{"compound": "orthorhombic Ni4CuAuIn6", "space_group": "Immm", "method": "LDA", "average volume per atom [Å3/atom]": 17.4}
{"compound": "Mg5HgSTe5", "space_group": "Cm", "method": "MACE-MPA-0 (machine-learned potential)", "average volume per atom [Å3/atom]": 33.0}
{"compound": "monoclinic HfTi2SiO8", "space_group": "Pm", "method": "r2SCAN", "average volume per atom [Å3/atom]": 10.3}
{"compound": "zinc-blende GaSb", "method": "PBE+D3(BJ)", "average volume per atom [Å3/atom]": 28.7}
{"compound": "tetragonal CaLaAlO4", "space_group": "I4mm", "method": "r2SCAN", "average volume per atom [Å3/atom]": 12.1}
{"compound": "monoclinic Al6AsP2Sb3", "space_group": "Cm", "method": "PBEsol", "average volume per atom [Å3/atom]": 25.1}
{"compound": "monoclinic LiAg2", "space_group": "P2/m", "method": "PBE+D3", "average volume per atom [Å3/atom]": 15.7}
{"compound": "trigonal RhRu2", "space_group": "P-3m1", "method": "LDA", "average volume per atom [Å3/atom]": 13.2}
{"compound": "monoclinic ZrTa5C6", "space_group": "C2/m", "method": "PBE", "average volume per atom [Å3/atom]": 11.5}
{"compound": "rhombohedral LiCuHBr", "space_group": "R3m", "method": "PET-OMat-S (machine-learned potential)", "average volume per atom [Å3/atom]": 16.9}
{"compound": "monoclinic SnPbSi2O8", "space_group": "Pm", "method": "PBEsol", "average volume per atom [Å3/atom]": 10.4}
{"compound": "trigonal TaVNbN3", "space_group": "P3", "method": "PET-OMat-S (machine-learned potential)", "average volume per atom [Å3/atom]": 11.0}
{"compound": "cubic ordered KTa0.5Nb0.5O3", "space_group": "Fm-3m", "method": "PBEsol", "average volume per atom [Å3/atom]": 12.7}
{"compound": "triclinic ordered AgGaS1.5Se0.5", "space_group": "P1", "method": "PBE", "average volume per atom [Å3/atom]": 22.9}
{"compound": "tetragonal Fe2CoNi", "space_group": "P4/mmm", "method": "MEAM (force field)", "average volume per atom [Å3/atom]": 11.6}
{"compound": "trigonal Zn2PI", "space_group": "P3m1", "method": "PET-OMAD-S (machine-learned potential)", "average volume per atom [Å3/atom]": 25.0}
{"compound": "Al2CS", "space_group": "R3m", "method": "MACE-MPA-0 (machine-learned potential)", "average volume per atom [Å3/atom]": 15.6}
{"compound": "monoclinic Ga2AlAs3", "space_group": "Cm", "method": "MACE-MPA-0 (machine-learned potential)", "average volume per atom [Å3/atom]": 23.6}
{"compound": "monoclinic SiGeAs2O", "space_group": "P2_1", "method": "MACE-MPA-0 (machine-learned potential)", "average volume per atom [Å3/atom]": 21.8}
{"compound": "monoclinic WMo2VS6O2", "space_group": "Cm", "method": "PBE+D3(BJ)", "average volume per atom [Å3/atom]": 16.1}
{"compound": "tetragonal ordered Ge0.5Si0.5O2", "space_group": "I4_1md", "method": "PBEsol", "average volume per atom [Å3/atom]": 8.7}
{"compound": "triclinic Cd3HgZn2Te6", "space_group": "P1", "method": "PET-MAD-S 1.6 (machine-learned potential)", "average volume per atom [Å3/atom]": 32.8}
{"compound": "MgZnSc4S8", "space_group": "F-43m", "method": "PBEsol", "average volume per atom [Å3/atom]": 20.6}
{"compound": "hexagonal Cu3Sn", "space_group": "P6_3/mmc", "measured": "Cu3Sn (Cmcm): volume = 14.29 Å³/atom (293 K, diffraction)", "method": "PBE", "average volume per atom [Å3/atom]": 14.6}